Task: estimate the rev-vdW-DF2 result for monoclinic MnPSe3 (space group C2/m) (on the lattice of MnPTe3).
Answer: max. atomic spin moment ms 2.815 μB
Measurements on unstrained MnPSe3 (layered rhombohedral, R-3) find an ordered moment of 4.666 μB (powder, for Mn, 15 K, neutron magnetic PDF).

Q: What does LDA+U give for rhombohedral FeBiO3 (space group R3c) (+3% uniaxial strain along [0001], other dimensions held) (remark: not the ground state)?
A: The max. atomic spin moment ms is 4.115 μB.
In experiments on unstrained FeBiO3 (R3c), the ordered moment is 3.75 μB (for Fe).

Q: What does PBE+U give for RbNa2Mn2F7 (space group I4/mmm)?
A: The max. atomic spin moment ms is 4.650 μB.

Task: estimate the r2SCAN result for triclinic Ni2K14O9 (space group P1).
Answer: max. atomic spin moment ms 1.630 μB

Task: estimate the PBE+U result for orthorhombic NbVO4 (space group Cmmm) (spins alternating (001) planes).
Answer: max. atomic spin moment ms 1.674 μB

Q: What does PBEsol give for calcite-type CoCO3 (remark: not the ground state)?
A: The max. atomic spin moment ms is 2.503 μB.

Task: estimate the rev-vdW-DF2 result for rhombohedral NiPSe3 (space group R3) (+0.75% biaxial strain in the (0001) plane).
Answer: max. atomic spin moment ms 0.891 μB, E_strained − E_unstrained 1.002 meV atom⁻¹ and mean in-plane normal stress in the tension-positive convention 1.058 GPa

Q: What does WC give for rhombohedral VTiO3 (space group R-3) (+2% biaxial strain in the (11-20) plane)?
A: The max. atomic spin moment ms is 1.849 μB.

Q: What does r2SCAN give for Ba2Fe3O5 (space group P2/m)?
A: The max. atomic spin moment ms is 3.560 μB.

Task: estimate the HSE06 result for cubic WNiCa2O6 (space group Fm-3m).
Answer: max. atomic spin moment ms 1.711 μB
Experiment gives WNiCa2O6 (P21/c) an ordered moment of 1.94 μB (for Ni, 10 K, neutron powder diffraction).

Q: What does SCAN give for DyTaO4 (space group P2/c) (-1% uniaxial strain along [010]) (remark: not the ground state)?
A: The max. atomic spin moment ms is 4.911 μB.

Task: estimate the PBE+U result for orthorhombic TlMnF5 (space group Pnma).
Answer: max. atomic spin moment ms 4.630 μB

Task: estimate the rVV10 result for orthorhombic MnRb2Se2 (space group Ibam).
Answer: max. atomic spin moment ms 4.190 μB

Q: What does r2SCAN give for monoclinic Fe5Na8O10 (space group Cm)?
A: The max. atomic spin moment ms is 3.600 μB.

Task: estimate the r2SCAN result for hexagonal FeRb6O4 (space group P63mc).
Answer: max. atomic spin moment ms 3.910 μB

Task: estimate the PBE result for orthorhombic Sn2Rh3V2As (space group Pbam).
Answer: max. atomic spin moment ms 1.540 μB

Task: estimate the r²SCAN+rVV10 result for corundum V2O3 (space group R-3c).
Answer: max. atomic spin moment ms 1.489 μB
Measurements on V2O3 (R-3c) find an ordered moment of 1.2 μB (for V).

Q: What does PW91 give for orthorhombic NiNaKF4 (space group Fmm2) (+2% biaxial strain in the (110) plane)?
A: The max. atomic spin moment ms is 1.587 μB.

Q: What does PBE give for rhombohedral Ag2ReCl6 (space group R-3)?
A: The max. atomic spin moment ms is 1.732 μB.

Task: estimate the PBE result for tetragonal InAg5Cr4 (space group P4/mmm).
Answer: max. atomic spin moment ms 3.680 μB

Task: estimate the PBEsol result for triclinic MnNaO2 (space group P-1) (-2.4% biaxial strain in the (001) plane).
Answer: max. atomic spin moment ms 3.003 μB and mean in-plane normal stress in the tension-positive convention -6.283 GPa
In the lab, unstrained MnNaO2 (P-1) shows an ordered moment of 2.92 μB (for Mn, neutron powder diffraction).

Q: What does PBE+U give for hexagonal Cr3Mn2O8 (space group P63mc)?
A: The max. atomic spin moment ms is 4.470 μB.

Task: estimate the PBE result for cubic Ni4Ca3As4 (space group I-43m).
Answer: max. atomic spin moment ms 0.000 μB

Q: What does r2SCAN give for rhombohedral MnBaO3 (space group R3m) (+1.5% biaxial strain in the (0001) plane)?
A: The max. atomic spin moment ms is 2.757 μB, the E_strained − E_unstrained is 4.350 meV atom⁻¹ and the mean in-plane normal stress in the tension-positive convention is 3.911 GPa.
In experiments on unstrained MnBaO3 (hexagonal, P63/mmc), the ordered moment is 3 μB (for Mn, 1.8 K).